crystal	space group	case	functional	remark	result	experimental value
trigonal HgZn3S2Te2	P3m1	-	PBEsol	-	lattice constant a 4.133 Å; lattice constant c 27.14 Å; density 5.925 g/cm³; mean distance to the nearest neighbour 2.454 Å; shortest distance from Te to its first shell of neighbours 2.581 Å; longest distance from Te to its first shell of neighbours 2.785 Å	-
galena (PbS)	Fm-3m	-	r²SCAN	-	theoretical band gap 0.7 eV	band gap = 0.41 eV (cubic, 298 K)
α-Cs3Sb2Cl9	P321	at p = 4 GPa	HSE06@PBE	-	theoretical smallest direct gap 2.571 eV	Cs3Sb2Cl9 (orthorhombic beta phase, Pnma) at ambient pressure: optical gap = 2.86 eV (UV-vis absorption)
CsCl-type BeCo	-	-	PBE	-	theoretical band gap 0.0 eV	-
tetragonal ordered GaP0.5As0.5	P-4m2	keeping the Al2PAs lattice	GFN1-xTB (tight binding)	-	bulk modulus 92 GPa	-
TiTa2W2Cr	C2/m	-	PBEsol	-	lattice constant a 8.697 Å; lattice constant b 5.194 Å; lattice constant c 5.063 Å; density 14.42 g/cm³; mean distance to the nearest neighbour 2.671 Å; β of the conventional cell 123.3 °	-
rhombohedral In3Al2P2As3	R3m	-	PBEsol	-	volume 25 Å³/atom	-
trigonal ordered HfS0.5Se1.5	P-3m1	-	HSE06@PBE	-	theoretical band gap 1.0 eV	HfS0.5Se1.5 (alloy, P-3m1): band gap = 1.35 eV (300 K, optical absorption edge)
trigonal Hf4Al2CO	P-3m1	-	MACE-MPA-0 (machine-learned potential)	without LO-TO splitting	highest zone-center phonon frequency 473 cm-1	-
trigonal GaAl2	P-3m1	sheared by +3% between the [1-100] and [0001] axes	PBEsol	-	theoretical band gap 0.0 eV	-
cubic NaSi	Pm-3m	-	PBEsol	-	formation energy 0.5 eV/atom	-
SrPbTiSnO6	R3m	-	PBE	doubtful	hole mass (harmonic mean over directions) 1.353 m_e	-
monoclinic Ag2CuSn	P21/m	+4.5% biaxial strain parallel to (100), zero out-of-plane strain	PET-OMAD-S (machine-learned potential)	-	energy relative to the unstrained cell 38.94 meV/atom; mean in-plane stress, positive in tension 7.283 GPa	-
trigonal Al3Ga3N4Sb2	P3m1	-	rVV10	-	volume 16 Å³/atom	-
monoclinic YScAlN3	C2/m	at p = 3 GPa	PBEsol	doubtful: the gap is so narrow that the bands may be inverted	mean electron effective mass 0.27 m_e	-
trigonal GaBiO4	P3121	ε_biax = -1.5% in the (0001) plane	r²SCAN	-	theoretical smallest direct gap 1.303 eV	-
cubic BaZrO3	-	keeping the PbZrO3 lattice	PBE	-	mean distance to the nearest neighbour 2.268 Å; mean distance from the Ba site to its 12 nearest neighbours 2.963 Å	-
rhombohedral CoZnTe2	R-3m	-	PBEsol	-	density of states within about 0.2 eV of the Fermi level 0.658 states/eV per atom; mean Fermi velocity 4.342 10⁵ m/s	-
tetragonal In2AlP2Sb	I-4m2	ε_biax = +0.75% in the (001) plane	r²SCAN	-	theoretical smallest direct gap 0.796 eV	-
tetragonal SrHfRu2Si2	P4mm	-	LDA	-	density of states within about 0.2 eV of the Fermi level 0.696 states/eV per atom	-
trigonal HgZnSSe	P3m1	-	Stillinger-Weber (force field)	-	shear modulus (Hill average) 28.29 GPa; Young's modulus (Hill average) 74.88 GPa; elastic constant C11 109.7 GPa; elastic constant C12 52.44 GPa; elastic constant C13 48.57 GPa; elastic constant C33 117.1 GPa	-
Cs2AgInBr6	P4/mmm	-	PBEsol	-	density 4.882 g/cm³; mean distance to the nearest neighbour 2.899 Å; lattice constant a 5.458 Å; lattice constant c 11.05 Å; mean distance from the Ag site to its 6 nearest neighbours 2.780 Å	-
orthorhombic TaGeSi	Fdd2	uniaxial strain ∥ [100]: +1%	r²SCAN	-	longest distance from Si to its first shell of neighbours 3.311 Å; mean transverse strain -0.216 %	-
Sn2GeMgO4	-	isolated sheet, uniaxial ε = +1.6% along the shortest lattice translation	HSE06@PBE	doubtful	ionization energy 5.3 eV	-